With r2SCAN, we obtain for monoclinic HfMgSm₂O₆ (P2₁/c, monoclinic) a formation energy of -3.63 eV/atom.

With learned potential, on a structure that it relaxed and DFT didn't, we obtain for a (0001)-oriented C40 NbSi₂ surface an adsorption energy of CO by a learned potential, on a structure that it relaxed and DFT didn't of -1.42 eV.

Calculations on monoclinic Ni₂₄Ge₂₄C (Pm, monoclinic) (no spin) with r2SCAN yield a computed band gap of 0.00 eV.

With RPBE, we obtain for a (011̄2)-oriented rhombohedral SrO surface (R3̄m, rhombohedral) (remark: on (01−12), C next to Sr, H to O) an energy of CH4's fragments side by side in RPBE of 0.21 eV.

With r2SCAN, we obtain for hexagonal AuHoO₂ (P6₃/mmc, hexagonal) a volume of 16.2 Å³/atom.

With PBEsol, we obtain for a (105)-oriented tetragonal Re₂Ta₃ surface (I4/mmm, tetragonal) a surface energy of 3.26 J/m2.

With r2SCAN+rVV10, against HSE06's band edges, we obtain for H in an interstitial position in orthorhombic GeS a formation energy of interstitial H⁺ at the valence-band top of 0.57 eV.

Calculations on monoclinic HgAg₂SiTeSe₃ (Cm, monoclinic) with r2SCAN+rVV10 yield a density of 6.36 g/cm³, an energy above competing phases of 51 meV/atom and a cohesive energy of 3.05 eV/atom.

Calculations on NiAs-type MnAs with r2SCAN yield a volume of 17.3 Å³/atom. As measured, MnAs (Pnma) has a volume of 16.73 Å³/atom (diffraction).

Calculations on orthorhombic Os₃Sn₄O₁₄ (Pmn2₁, orthorhombic) with r2SCAN yield a density of 8.76 g/cm³, an energy above competing phases of 14 meV/atom, a cohesive energy of 5.18 eV/atom and a states at Fermi level of 0.12 per eV per atom.

Calculations on HfCo2Si2 (P4/nmm) with r2SCAN yield a shear modulus of 89 GPa and a Young's modulus of 234 GPa.

With r2SCAN, we obtain for Cs2KYH6 (P21) a density of 3.17 g/cm³, an energy above competing phases of 38 meV/atom and a cohesive energy of 2.44 eV/atom.